First-principles data

CaMn<sub>8</sub>O<sub>16</sub> in Pc
functional: r2SCAN+U
nearest neighbours (Mn–O): 1.80 Å
nearest neighbours (Ca–O): 2.40 Å

CrF<sub>6</sub>MoTl in C2/c
functional: hybrid DFT (HSE06)
calculated least direct gap: 3.81 eV

TlCdAlF6 in Imma
functional: DFT (r2SCAN)
electron density of states mass: 1.7 m_e
effective density of conduction states at 300 K: 5.5e+19 per cm³
distance to the next conduction band: 1.28 eV
hole mass: 6.6 m_e
hole density of states mass: 12 m_e
effective density of valence states at 300 K: 1e+21 per cm³

Br<sub>9</sub>K<sub>3</sub>Mo<sub>2</sub> in P6<sub>3</sub>/m
functional: r2SCAN+U+rVV10
field gradient Vzz (Mo): -0.037 ×10²¹ V/m²
field gradient's asymmetry (Mo): 0.91
quadrupole coupling size (Mo): 0.020 MHz
highest NQR line (Mo): 0.005 MHz

C<sub>3</sub>Mo<sub>2</sub>Ti<sub>2</sub> in C2/m
functional: DFT (r2SCAN)
elastic constant (C46): -20.8 GPa

C<sub>11</sub>H<sub>11</sub>BrO<sub>2</sub>S in P-1
functional: r2SCAN+rVV10
electron effective mass: 3.70 m_e

MnSnO(PO4) in P-1
functional: r2SCAN+U shifted to the HSE06 gap
refractive index at 589 nm (at 20° from c): 1.95
refractive index at 589 nm (at 20° from a): 2.03
refractive index at 589 nm (at 8° from b): 2.34

GdNiSn in Pnma
functional: DFT (r2SCAN)
volume: 21 Å³/atom
measured: volume = 20.76 Å³/atom (diffraction)